Calculated properties

Q: What does r2SCAN meta-GGA give for cubic CsCdCl3 [Pm-3m]?
A: The theoretical smallest direct gap is 2.963 eV.
Experiment gives CsCdCl3 (P63/mmc) an optical gap of 4.75 eV (optical absorption).

Task: estimate the r2SCAN meta-GGA result for Nb$_{3}$Ru$_{6}$Mn$_{2}$Fe [Immm].
Answer: density 9.890 g/cm³, mean distance to the nearest neighbour 2.657 Å, lattice constant a 4.364 Å, lattice constant b 6.175 Å, lattice constant c 13.09 Å and mean distance from Fe to its 8 nearest neighbours 2.649 Å

Q: What does GGA-PBEsol give for RbInO$_{2}$ [R3m]?
A: The elastic constant C33 is 184.9 GPa, the elastic constant C44 is 24.27 GPa, the Poisson's ratio (Hill average) is 0.303, the longitudinal speed of sound in a polycrystal is 4.869 km/s, the transverse speed of sound in a polycrystal is 2.588 km/s and the elastic Debye temperature is 345.5 K.

Task: estimate the HSE12+SOC result for ZrNi$_{4}$Sn [F$\bar{4}$3m] (in the ZrNi$_{4}$Zn lattice).
Answer: density of states within about 0.2 eV of the Fermi level 0.545 states/eV per atom

Task: estimate the HISS result for RhIn2 [Fm-3m].
Answer: volume 21 Å³/atom

Task: estimate the r2SCAN meta-GGA result for ZnNi$_{2}$Sb [Fm$\bar{3}$m] (in the MgNi$_{2}$Sb lattice).
Answer: mean distance to the nearest neighbour 2.646 Å and mean distance from the Zn site to its 8 nearest neighbours 2.646 Å

Q: What does r2SCAN meta-GGA give for Pb$_{3}$Hg$_{2}$Se$_{2}$Te$_{3}$ [R3m]?
A: The density of states within about 0.2 eV of the Fermi level is 0.222 states/eV per atom.

Task: estimate the SevenNet-l3i5 (machine-learned potential) result for B$_{2}$Al$_{2}$N$_{3}$As [Pmm2] (remark: doubtful: it relaxed to a cell whose proportions differ from the given one's by over 8%).
Answer: bulk modulus 138 GPa

Task: estimate the HSE06 hybrid DFT result for TaHfWMo [F$\bar{4}$3m] (in the TaNbWMo lattice).
Answer: theoretical band gap 0.0 eV

Q: What does SevenNet-l3i5 (machine-learned potential) give for Ti$_{2}$Sn$_{2}$Te$_{3}$SSe$_{4}$ [P1]?
A: The volume is 36 Å³/atom.

Q: What does DFT-LDA give for Ta$_{2}$W$_{2}$Ag [I4/mmm]?
A: The density of states within about 0.2 eV of the Fermi level is 0.888 states/eV per atom.

Task: estimate the HSE06 hybrid DFT result for Al$_{5}$N$_{2}$P$_{2}$As [R3m] (uniaxially strained by -3% along [1$\bar{1}$00]).
Answer: density of states within about 0.2 eV of the Fermi level 0.022 states/eV per atom, energy relative to the unstrained cell 6.446 meV/atom and uniaxial stress, positive in tension -4.241 GPa

Q: What does PET-MAD-S 1.6+D3(BJ) (machine-learned potential) give for InGa2Sb3 [C222] (remark: without LO-TO splitting)?
A: The top optical phonon is 214 cm-1.

Q: What does GGA-PBEsol give for Ti$_{4}$AsSiN$_{2}$ [P$\bar{6}$m2]?
A: The lowest optical phonon at the zone centre (negative if imaginary) is 132.5 cm⁻¹, the resistivity from phonons at 300 K (in the basal plane) is 19.19 μΩ cm, the resistivity from phonons at 300 K (along c) is 49.21 μΩ cm, the electron-phonon coupling constant λ is 0.328 and the electrons' mean free path at 300 K is 6.393 nm.

Task: estimate the GGA-PBEsol result for YAgSSe [R$\bar{3}$m].
Answer: bulk modulus 71 GPa

Q: What does LC-ωPBE give for Na3Cd2Cl7 [I4/mmm]?
A: The theoretical band gap is 9.2 eV.